## ordered PbSe0.5Te0.5 (P4/mmm), Cl at the Se position (site 1 of 2), 1 in 6
r²SCAN results
lattice constant a: 4.522 Å
lattice constant c: 19.02 Å
mean distance from the doped site to its 6 nearest neighbours: 3.184 Å
change in volume per atom: 0.407 %

## famatinite (Cu3S4Sb), N at the S position, 25% N
r²SCAN results
lattice constant a: 5.147 Å
lattice constant c: 10.39 Å
mean distance from the doped site to its 4 nearest neighbours: 1.966 Å
change in volume per atom: -11.14 %

## FH4MnO5P (P-1), Cr at the Mn position, 1 in 4
r2SCAN+rVV10 results
lattice constant a: 5.415 Å
lattice constant b: 5.681 Å
lattice constant c: 7.811 Å
mean distance from the doped site to its 6 nearest neighbours: 2.153 Å
change in volume per atom: -0.405 %

## ordered GaSe0.75S0.25 (P-6m2), Cd at the Ga position (site 2 of 4), 12.5% Cd
r2SCAN+D3(BJ) results
lattice constant a: 3.760 Å
lattice constant c: 31.50 Å
mean distance from the doped site to its 4 nearest neighbours: 2.496 Å
change in volume per atom: 1.496 %

## FeIr6Pt (P4/mmm)
GGA-PBEsol results
lattice constant a: 3.814 Å
lattice constant c: 7.596 Å

## SrMgPt2Si2 (P-3m1)
r²SCAN results
lattice constant a: 4.237 Å
lattice constant c: 7.421 Å
density: 8.037 g/cm³
mean distance to the nearest neighbour: 2.656 Å
shortest distance between two atoms: 2.447 Å

## ordered GaTe0.125Se0.875 (P1), P at the Se position (site 3 of 7), 1 in 14
r2SCAN+D3(BJ) results
lattice constant a: 3.810 Å
lattice constant b: 6.590 Å
lattice constant c: 16.23 Å
mean distance from the doped site to its 3 nearest neighbours: 2.326 Å
change in volume per atom: -2.220 %

## BeHg3S4 (I-42m), Cd at the Hg position (site 1 of 2), 1 in 24
r²SCAN results
lattice constant a: 5.660 Å
lattice constant c: 11.19 Å
mean distance from the doped site to its 4 nearest neighbours: 2.561 Å
change in volume per atom: -0.050 %

## ordered Sr0.5Ca2.5Mg2 (P4/mmm), Na at the Ca position (site 2 of 3), 1 in 20
r²SCAN results
lattice constant a: 3.983 Å
lattice constant c: 21.95 Å
mean distance from the doped site to its 4 nearest neighbours: 3.399 Å
change in volume per atom: -0.276 %

## Al2As3BiGa2 (Cm)
GGA-PBEsol results
lattice constant a: 7.132 Å
lattice constant b: 4.134 Å
lattice constant c: 13.74 Å
density: 5.223 g/cm³
mean distance to the nearest neighbour: 2.488 Å
mean distance from Bi to its 4 nearest neighbours: 2.666 Å

## La3YO6 (R-3)
HSE results
lattice constant a: 10.11 Å
lattice constant c: 11.77 Å

## barium aluminum tantalate (R-3m)
r²SCAN results
lattice constant a: 5.757 Å
lattice constant c: 28.12 Å

## Co3Ru3Ta2 (P-4m2)
r²SCAN results
lattice constant a: 3.763 Å
lattice constant c: 7.443 Å

## La4O12Ti3 (R-3), Te at the Ti position (site 1 of 2), 1 in 6
HSE results
lattice constant a: 5.607 Å
lattice constant c: 26.45 Å
mean distance from the doped site to its 6 nearest neighbours: 2.123 Å
change in volume per atom: 3.382 %

## CuFe2Zr3 (P4/mmm)
r²SCAN results
lattice constant a: 3.154 Å
lattice constant c: 9.799 Å
density: 7.648 g/cm³
mean distance to the nearest neighbour: 2.751 Å
shortest distance between two atoms: 2.737 Å

## AsInS4 (I-4), Cd at the In position, 1 in 5
r²SCAN results
lattice constant a: 5.792 Å
lattice constant c: 9.358 Å
mean distance from the doped site to its 4 nearest neighbours: 2.550 Å
change in volume per atom: -0.574 %

## HfN2Nb (Pbcm)
r²SCAN results
lattice constant a: 6.113 Å
lattice constant b: 5.288 Å
lattice constant c: 5.509 Å
density: 11.17 g/cm³
mean distance to the nearest neighbour: 2.217 Å
shortest distance between two atoms: 2.205 Å

## AgP2S6V (P2/c)
rVV10 results
remark: not the ground state
lattice constant a: 6.713 Å
lattice constant b: 10.85 Å
lattice constant c: 5.927 Å
density: 3.302 g/cm³
mean distance to the nearest neighbour: 2.154 Å
β of the conventional cell: 105.8 °
expt.: a = 6.755, b = 10.684, c = 5.921 Å (diffraction, on the paper's own axes)

## rutile ruthenium(IV) oxide, N at the O position, 12.5% N
r²SCAN results
lattice constant a: 4.562 Å
lattice constant c: 3.025 Å
mean distance from the doped site to its 3 nearest neighbours: 1.893 Å
change in volume per atom: 0.623 %

## ZnAl2O4 spinel (Fd-3m), Se substituting for Zn, 25% Se
HSE results
lattice constant a: 8.180 Å
mean distance from the doped site to its 4 nearest neighbours: 2.144 Å
change in volume per atom: 3.737 %

## Cr4TaTi (F-43m)
r²SCAN results
lattice constant a: 6.856 Å

## cubic double perovskite strontium aluminum niobate, Mo at the Nb position, 1 in 4
GGA-PBEsol results
lattice constant a: 7.753 Å
mean distance from the doped site to its 6 nearest neighbours: 1.957 Å
change in volume per atom: -0.481 %

## Cr4V3 (R-3), Ta at the vanadium position, 1 in 12
r²SCAN results
lattice constant a: 10.86 Å
lattice constant c: 5.023 Å
mean distance from the doped site to its 8 nearest neighbours: 2.563 Å
change in volume per atom: 1.612 %

## Al3Co2Nb (P4/mmm), Cd at the Al position (8-fold site), 1 in 12
r²SCAN results
lattice constant a: 2.863 Å
lattice constant c: 9.734 Å
mean distance from the doped site to its 8 nearest neighbours: 2.557 Å
change in volume per atom: 2.176 %

## AlLa12Sn3 (P4/mmm)
r²SCAN results
lattice constant a: 5.033 Å
lattice constant c: 20.09 Å

## Au4Cu3In (C2/m)
r²SCAN results
lattice constant a: 5.950 Å
lattice constant b: 5.950 Å
lattice constant c: 7.703 Å

## CaMnRuSi2 (I-4m2)
r²SCAN results
lattice constant a: 4.006 Å
lattice constant c: 10.42 Å

## Rh4NiAuGa2 (P4/mmm), Ge substituting for Ga (next to 4 Ni and 8 Rh), 1 in 8
GGA-PBEsol results
lattice constant a: 4.010 Å
lattice constant c: 6.795 Å
mean distance from the doped site to its 12 nearest neighbours: 2.636 Å
change in volume per atom: 0.042 %

## B2 cobalt aluminide (Pm-3m), Cd at the Al position, 1 in 16
r²SCAN results
lattice constant a: 2.841 Å
mean distance from the doped site to its 8 nearest neighbours: 2.532 Å
change in volume per atom: 1.906 %

## LuBiO3 (R3c)
HSE results
lattice constant a: 5.993 Å
lattice constant c: 15.15 Å

## AlN7Sc6 (R-3m)
r²SCAN results
lattice constant a: 3.141 Å
lattice constant c: 53.73 Å

## Ga4P3As (Pm)
r²SCAN results
lattice constant a: 6.726 Å
lattice constant b: 3.881 Å
lattice constant c: 6.813 Å